Simulation summary

With r2SCAN, we obtain for a N_O center (6-fold site) in barium zirconium oxide (BaZrO₃) [I4/mcm] (with 8.33% nitrogen) a calculated widest gap in the density of states around E_F of 2.337 eV and a calculated occupied-unoccupied gap of 0.000 eV. In experiments on undoped BaZrO3 (cubic perovskite, Pm-3m), the band gap is 5.3 eV.
Calculations on Janus SnSSe [P3m1] with LDA yield an E_form of -0.42 eV atom⁻¹.
Calculations on a neutral W-on-Nb antisite in a sheet of NbWS4 (36-atom cell) with PBE yield an out-of-plane distance between the outermost atoms of 3.126 Å, an avg. 1NN radial relaxation around the defect (+ outward, − inward) of -0.045 Å and a largest atomic shift in the host crystal of 0.054 Å.
With PBE, we obtain for ordered Zr₀.₅Ti₀.₅Si(010) [Pmn2₁] (6.8 Å thick film) a surface formation energy of 2.37 J/m2.
Calculations on a neutral V_Au center (next to 9 Au and 3 Sn) in ζ′-Au₅Sn (24-atom host supercell) with PBEsol yield a density of states within about 0.4 eV of the Fermi energy of 0.291 states/eV per atom.
Calculations on Cs2TeSe4 [C2/m] with PBE+D3(BJ)+SOC (remark: doubtful) yield a hole eff. mass (directional harmonic avg.) of 0.749 m_0.
Calculations on Cd₆Te₅Se [P31m] with PBE yield an E_form of -0.48 eV atom⁻¹.
With PET-OMAD-S (machine-learned potential), we obtain for Zr2TiN3 [Immm] a B_0 of 242 GPa.
With SCAN, we obtain for a Pb_Pt center (8-fold site) in MnFe₂Pt [Pmm2] (with 25% lead) a density of states within about 0.4 eV of the Fermi energy of 0.701 states/eV per atom, a DOS spin polarization near E_F of -52.77 %, a total magnetic moment per cell of 39.14 μB and a largest single-site spin moment (m_max) of 3.713 μB.
Calculations on titanium trisulphide (TiS₃) [P2₁/m] with revPBE (remark: doubtful: it includes the strain energy of another functional's geometry) yield an E_form of -0.90 eV atom⁻¹.
With LDA, we obtain for a sheet of α-GeSe [Pnma] (2 layers) a conduction band minimum below the vacuum level of 3.73 eV. Experimentally, GeSe (Pnma) has an electron affinity of 4.27 eV (ionisation energy less the band gap).
With PBE, we obtain for scheelite-type lead molybdenum oxide a highest Gamma-point phonon wavenumber of the calculated cell of 856.2 cm^-1.
Calculations on a neutral N vacancy (site 1 of 4) in Zn2SnGeN4 [Pc] (32-atom cell, from the pure elements) with PBE yield a defect formation enthalpy ΔH_f of 1.75 eV.
Calculations on HfSnSe₄(001) [I4₁/a] (6.9 Å thick film) with PBEsol yield a nearest-neighbor distance averaged over all atoms of 2.616 Å, a geometric slab thickness excluding atomic radii of 6.120 Å and a shortest interatomic contact of 2.600 Å.
With LDA, we obtain for TaWMo [Fmm2] a calculated band gap of 0.00 eV.
Calculations on the (111) face of calcium difluoride (CaF₂) [Fm3̄m] (6.4 Å thick film) with HSE06@PBE yield a calculated band gap of 8.55 eV. As measured, bulk CaF2 (Fm-3m) has a band gap of 12.5 eV.
Calculations on HfSeTe [P3m1] with PBE+D3(BJ) yield a length of lattice vector a of 3.793 Å, a lattice parameter c of 6.375 Å, a theoretical density of 8.052 g/cc, a nearest-neighbor distance averaged over all atoms of 2.732 Å and a mean interlayer spacing ⟨d⟩ of 6.375 Å.
With PBE+D3(BJ), we obtain for a Ti_V center in SbVSe₄ [P6̄m2] (substitution level 1/4) a substitution energy E_sub of -1.10 eV.
Calculations on WMo₂ReSe₈ [Pmm2] with GFN1-xTB (tight binding) (remark: doubtful: it relaxed to a cell whose proportions differ from the given one's by over 8%) yield a density of states within about 0.4 eV of the Fermi energy of 0.245 states/eV per atom.
Calculations on Ta₂NbGe₆(001) [C222] (13.6 Å thick film) with PBE yield a density of states within about 0.2 eV of the Fermi energy of 0.654 states/eV per atom.
Calculations on the (101̄0) face of zirconium(III) nitride (ZrN) [P6₃/mmc] (11.1 Å thick film) with PBE yield a nearest-neighbor distance averaged over all atoms of 2.255 Å, a geometric slab thickness excluding atomic radii of 9.556 Å and a shortest interatomic contact of 2.181 Å.
With PET-OMat-S (machine-learned potential), we obtain for the (100) face of aluminum orthophosphate (AlPO₄) [I4̄] (10.1 Å thick film) a surface formation energy of 1.06 J/m2.
Calculations on TbVO4 [I41/amd] with HSE06 yield a largest single-site spin moment (m_max) of 5.891 μB.
Calculations on TiSiC₂ [P3m1] with HSE03 yield a calculated band gap of 1.54 eV.